(110) zinc blende CdS surface (F-43m), 12.5-Å-thick slab
functional: DFT (LDA)
E_vac − E_VBM: 6.17 eV
measured: CdS (phase not stated): ionisation energy = 6.7 eV (single crystal, (110) face, 1x1 surface)

(001) AgP2 surface (P2_1/c), 10.9-Å-thick slab
functional: PBE+D3
remark: doubtful: the gap is so narrow that the bands may be crossed or inverted
calculated minimum direct band gap: 0.246 eV

SnSeTe (P3m1), 2D slab, 4L
functional: PBEsol+D3(BJ)
remark: doubtful
work function Φ: 4.90 eV

BaSrZrNbO6 (F-43m), neutral vacant Ba site, 40-atom host supercell, chemical potentials taken from the elemental phases
functional: DFT-PBE
remark: doubtful: it includes the strain energy of another functional's geometry
ΔEf: 2.52 eV

(001) cubic RbBH4 surface (F-43m), 10.4-Å-thick slab
functional: DFT-PBE
surface energy σ: 0.09 J m⁻²

RbGeCl3 (P2_1/m)
functional: DFT-PBE
electron effective mass m*: 1.05 m_e

galena (PbS) (Fm-3m), (001) surface, 6.0-Å-thick slab
functional: WC
calculated Eg: 1.68 eV
measured: bulk PbS (Fm-3m): band gap = 0.41 eV (bulk)

La2O2S (C2/m), neutral vacant O site, 30-atom supercell at +1.2% (10-10) epitaxial strain
functional: DFT-PBEsol
mean outward displacement of first-shell atoms from the defect site: 0.112 Å
displacement d_max of the most displaced host atom: 0.130 Å

PbSnSe2 (R-3m), neutral interstitial Li, 28-atom host supercell, chemical potentials taken from the elemental phases
functional: DFT (LDA)
remark: doubtful
ΔEf: -0.57 eV

fergusonite YNbO4, N at the O position (3-fold site), doped with 12.5% nitrogen
functional: optB86b-vdW
total spin moment ms of the cell: 1 μ_B
maximum local spin moment: 0.474 μ_B

ZrTe5 (Cmcm), 2D slab, 1 layer thick
functional: DFT (LDA)
work function Φ: 4.57 eV

ordered WSe1.75S0.25, Sb at the W position (next to 6 Se) in a sheet, doped with 25% antimony
functional: DFT-PBEsol
remark: doubtful
work function Φ: 4.98 eV

(11-20) alpha-Tl surface, 6.9-Å-thick slab
functional: DFT-PBEsol
work function Φ: 3.81 eV
measured: Tl (P63/mmc): work function = 3.84 eV (compiled value for the polycrystalline element)

(001) WMo2 surface (Fmmm), 6.7-Å-thick slab
functional: WC
electronic density of states near the Fermi level (within about 0.2 eV): 0.940 states/eV per atom

FeSb2, (001)-oriented film, slab thickness of about 8 Å
functional: rVV10
magnetic moment: 0.51 μB per atom

Al4BAs5 (Cm), neutral As vacancy (site 3 of 5), 30-atom cell, from the pure elements
functional: DFT-PBE
remark: doubtful
ΔEf: 3.42 eV

ordered TaTe0.5SeS0.5 (P3m1)
functional: PET-OMat-S (machine-learned potential)
remark: doubtful: it includes the strain energy of another functional's geometry
heat of formation: -0.70 eV per atom

diamond cubic Si (Fd-3m), (110) surface, 15.4 Å film, hydrogen-capped
functional: revTPSS
calculated Eg: 0.84 eV
measured: bulk Si (cubic, Fd-3m): band gap = 1.12 eV (298 K)

Bi2TaNbSe8, sheet
functional: SCAN
remark: doubtful: it includes the strain energy of another functional's geometry
heat of formation: -0.46 eV per atom

GaAl3N4 (P-43m), C substituting for N, 12.5% C
functional: DFT-PBEsol
cell length a: 4.438 Å
average bond length at the dopant site (4 nearest neighbors): 1.952 Å
volume change per atom: 2.112 %

FePdSi2 (P21), (001) surface, 14.0 Å film
functional: DFT-PBE
remark: doubtful
surface energy σ: 1.56 J m⁻²

(010) FeCoB2 surface (Pmc2_1), 11.7-Å-thick slab
functional: DFT-PBEsol
magnetic moment: 0.32 μB per atom

β-Mn2V2O7 (C2/m), (010) surface, 4.3 Å film
functional: DFT-r2SCAN
maximum local spin moment: 3.908 μ_B

(11-20) GaAlO3 surface (R-3), 7.4-Å-thick slab
functional: DFT-PBEsol
electron affinity (EA): 4.94 eV